DFT results

LiAg2SbS4 [I-4, no. 82] by HSE06 => theoretical band gap 1.98 eV
NbAs [I41md], +3.6% shear strain between [100] and [001] by N12 => lowest optical phonon at the zone centre (negative if imaginary) 155.9 cm⁻¹
Mg6Si2N [Fm-3m, no. 225] by PET-OMAD-S (machine-learned potential) => longitudinal speed of sound in a polycrystal 7.013 km/s, transverse speed of sound in a polycrystal 4.148 km/s, elastic Debye temperature 534.7 K
NiSn [P63/mmc], on the lattice of AuSn by r²SCAN => density of states within about 0.2 eV of the Fermi level 0.753 states/eV per atom, mean Fermi velocity 5.463 10⁵ m/s, largest spin moment on one atom 0.000 μB
Na2CdSiSe4 [I-42m, no. 121] by PBEsol => elastic Debye temperature 194.4 K
SnSb2Te4 [R-3m, no. 166], -2.4% biaxial strain in the (0001) plane by HISS => theoretical smallest direct gap 0.673 eV
Ta2NbSiC4 [P3m1, no. 156] by PBEsol => theoretical band gap 0.00 eV
Ni2CoIn3 [Cmmm, no. 65], on the lattice of Ni2AuIn3 by PBEsol => density of states within about 0.2 eV of the Fermi level 1.024 states/eV per atom, spin polarisation near the Fermi level -41.73 %, largest spin moment on one atom 0.671 μB, Drude plasma energy (mean over directions) 3.970 eV, resistivity times mean free path, ρλ (mean over directions) 13.18 10⁻¹⁶ Ω m²
CdHg4SSe4 [I-4m2, no. 119] by PET-OMAD-S (machine-learned potential) (remark: without LO-TO splitting) => highest zone-center phonon 228 cm⁻¹
Pd5Ge [C2/m, no. 12] by BEEF-vdW => formation energy -0.27 eV per atom
Fe4As3PTe4 [P1, no. 1] by r²SCAN => highest zone-centre vibration of the computed cell 389.8 cm⁻¹, energy of mixing from FePTe and FeAsTe in the P21/c structure 5.061 meV/atom
BaSrGe [F-43m, no. 216] by PET-OMAD-S (machine-learned potential) => volume 38.8 Å³ per atom
Fe2Ni2Al [R-3m] by HSE06 => theoretical band gap 0.00 eV
Sr2AgAuO4 [C2/m, no. 12], -0.5% biaxial strain in the (100) plane by PET-OMat-S (machine-learned potential) => lowest optical phonon at the zone centre (negative if imaginary) 50.67 cm⁻¹
Cd3HgTe4 [P-43m, no. 215] by PBEsol => volume 34.2 Å³ per atom
ScZr5 [P-62m, no. 189] by PBEsol => density of states within about 0.2 eV of the Fermi level 0.742 states/eV per atom, shear modulus (Hill average) 44.08 GPa, Young's modulus (Hill average) 114.0 GPa, elastic constant C11 153.6 GPa, elastic constant C12 51.41 GPa, elastic constant C13 63.49 GPa
Hf2PtS6 [P-3m1, no. 164], +1% uniaxial strain along [11-20] by HSE06+D3 => volume 21.5 Å³ per atom
Cd3Zn2S4Se [R3m, no. 160], -1% uniaxial strain along [11-20] by HSE06 => volume 23.8 Å³ per atom
barium metaniobate [C2/m, no. 12], -2.4% uniaxial strain along [001] by evGW0@PBEsol => theoretical smallest direct gap 5.887 eV; vs observed: unstrained BaNb2O6 (C2221): band gap 3.84 eV (powder, diffuse reflectance)
Ba3MgAg2 [P4/mmm, no. 123], on the lattice of Ca3MgAg2 by HISS => density of states within about 0.2 eV of the Fermi level 0.744 states/eV per atom
VSn2Se6 [R-3, no. 148] by rVV10 (remark: not the ground state; doubtful) => volume 24.9 Å³ per atom
manganese metal [R-3m, no. 166], at 10 GPa by HSE06 (remark: without LO-TO splitting) => highest zone-center phonon 295 cm⁻¹
CsLiSO4 [F-43m] by SevenNet-0 (machine-learned potential) => longitudinal speed of sound in a polycrystal 4.252 km/s, transverse speed of sound in a polycrystal 2.191 km/s, elastic Debye temperature 280.2 K
CdZn3S3Se [R3m] by r²SCAN+D3(BJ)-ATM => electron effective mass 0.17 electron masses